Q: What does DFT-LDA give for Ag2CS3 (Cmc21) (remark: doubtful: it includes the strain energy of another functional's geometry)?
A: The formation enthalpy is 0.1 eV/atom.

Q: What does MACE-MPA-0 (machine-learned potential) give for Si5Ge2Sn3 (Cm)?
A: The formation enthalpy is 0.1 eV/atom.

Task: estimate the GGA-PBEsol result for Sc3InN4 (P2/c).
Answer: formation enthalpy -1.5 eV/atom

Q: What does DFT-LDA give for Pd$_3$Pt$_2$NiSi$_3$ (Pm, no. 6) (remark: doubtful: it includes the strain energy of another functional's geometry)?
A: The formation enthalpy is -0.7 eV/atom.

Task: estimate the r²SCAN result for ZnCdGeSiO$_6$ (R3, no. 146).
Answer: formation enthalpy -2.0 eV/atom

Q: What does GGA-PBEsol give for CaBi$_2$ (Cmcm, no. 63)?
A: The formation enthalpy is -0.6 eV/atom.

Q: What does GGA-PBEsol give for HfTiO$_4$ (C2/m, no. 12)?
A: The formation enthalpy is -3.4 eV/atom.
In the lab, HfTiO4 (orthorhombic alpha-PbO2 type, disordered, Pbcn) shows a formation enthalpy of -2034 kJ/mol, or -3.513 eV/atom (powder, 298 K, oxide-melt solution calorimetry with tabulated oxide enthalpies).

Task: estimate the SCAN result for PdSn4 (Ccce) (remark: doubtful: it includes the strain energy of another functional's geometry).
Answer: formation enthalpy -0.2 eV/atom
When it is measured, the formation enthalpy is -135 kJ/mol, or -0.2798 eV/atom.

Task: estimate the PET-OMat-S (machine-learned potential) result for NiP (Pbca, no. 61).
Answer: formation enthalpy -0.4 eV/atom

Task: estimate the GGA-PBE result for Hf$_6$ZrN$_7$ (C2/m, no. 12).
Answer: formation enthalpy -1.8 eV/atom

Task: estimate the GGA-PBE result for CdZn$_4$S$_5$ (R3m, no. 160).
Answer: formation enthalpy -0.8 eV/atom

Q: What does r²SCAN give for CuInO$_2$ (P3m1, no. 156)?
A: The formation enthalpy is -1.0 eV/atom.

Q: What does GGA-PBEsol give for Sc$_3$In$_2$N$_5$ (C2/m, no. 12)?
A: The formation enthalpy is -1.2 eV/atom.

Q: What does SevenNet-0 (machine-learned potential) give for K$_2$AgBi (Cmcm, no. 63)?
A: The formation enthalpy is -0.4 eV/atom.

Task: estimate the PW91 result for HfGeSi4N8 (Pm) (remark: doubtful: it includes the strain energy of another functional's geometry).
Answer: formation enthalpy -0.8 eV/atom

Q: What does DFT-LDA give for Hf$_2$ZrTiSe$_8$ (P-3m1, no. 164)?
A: The formation enthalpy is -1.3 eV/atom.